At the PBEsol level, Hf2ZrGeO8 in P-4m2, tetragonal shows a density of 8.380 g/cm³, a mean nearest-neighbour distance of 2.004 angstrom, a lattice parameter a of 3.505 angstrom, a c lattice constant of 10.47 angstrom and an average of the 4 shortest interatomic distances from the Ge site of 1.965 angstrom.
At the rev-vdW-DF2 level, ordered ReSe0.5Te1.5 in P3m1, trigonal shows a V/N of 24.4 Å³ per atom.
At the PBEsol level, calcite CaCO3 (+1.6% (0001) biaxial strain, out-of-plane dimension fixed) shows an orientationally averaged effective hole mass (harmonic average) of 2.576 m0, an E_strain of 3.516 meV atom⁻¹ and a direction-averaged in-plane stress σ_ip (positive for tension) of 3.274 GPa.
According to PBE, AuTlMn3O8 in Cm, monoclinic has a magnetization M of 0.65 μ_B/atom.
Measurements on PbSe (Fm-3m) find a volume of 28.71 Å³/atom (diffraction). According to PBE, rock-salt PbSe in Fm-3m has a V/N of 29.9 Å³ per atom.
According to vdW-DF-cx, ordered Mg0.5Zn0.5Se in P3m1, trigonal (-0.8% (0001) biaxial strain) has a minimum optical phonon frequency ω_min at the Γ point (imaginary modes negative) of 57.84 1/cm.
At the PBEsol level, SbGa5As6 in P31m, trigonal shows a density of 5.253 g/cm³, a mean nearest-neighbour distance of 2.470 angstrom, a lattice parameter a of 7.139 angstrom, a c lattice constant of 6.588 angstrom and an average of the 4 shortest interatomic distances from the Sb site of 2.784 angstrom.
According to PBEsol, Zr2N2O in P1, triclinic (-4.5% axial strain in the [001] direction) (remark: doubtful) has an orientationally averaged effective hole mass (harmonic average) of 0.899 m0.
According to PET-OMat-S (machine-learned potential), Mg5S4Te in I-4m2 has a V/N of 25.1 Å³ per atom.
At the SevenNet-0 (machine-learned potential) level, WTaAg2 in Imm2, orthorhombic (remark: doubtful: it relaxed to a cell whose proportions differ from the given one's by over 8%) shows a V/N of 17.2 Å³ per atom.
At the PBE level, YSc4Al2N7 in I4mm, tetragonal shows an E_f of -1.52 eV per atom.
At the PBEsol level, HfVSe4 in P2/m, monoclinic (+1.5% (100) biaxial strain) (remark: doubtful: the average over energy may be far from the value at the Fermi level itself, and can even change the other way) shows a density of states within about 0.2 eV of the Fermi energy of 0.487 states/eV per atom and a degree of spin polarisation around E_F of 75.72 %.